We ran r2SCAN+rVV10 on SrBi$_{3}$ (C2/m) and found that its mean atomic volume is 35 Å³ per atom.
We ran r2SCAN+U+rVV10 on CsV$_{2}$I$_{8}$ (P$\bar{1}$) and found that its mean atomic volume is 42 Å³ per atom.
We ran r2SCAN on Nb$_{5}$RhIr$_{4}$ (P4/mmm) and found that its mean atomic volume is 16 Å³ per atom.
When Nd$_{2}$Mn$_{3}$Sb$_{4}$S$_{12}$ (P$\bar{1}$) is calculated with r2SCAN, the mean atomic volume is 22 Å³ per atom. Experiment gives Nd2Mn3Sb4S12 (C2/m) a volume of 22.25 Å³/atom (293 K, diffraction).
We ran r2SCAN+rVV10 on Na2ErYTe4 (P2/m) and found that its mean atomic volume is 31 Å³ per atom.
We ran r2SCAN on SnGeF$_{6}$ (C2/m) and found that its mean atomic volume is 13 Å³ per atom.
We ran r2SCAN on Th$_{8}$HfS$_{17}$ (C2/m) and found that its mean atomic volume is 24 Å³ per atom.
We ran r2SCAN+rVV10 on Rb$_{3}$TaPo$_{3}$Se (R3m) and found that its mean atomic volume is 42 Å³ per atom.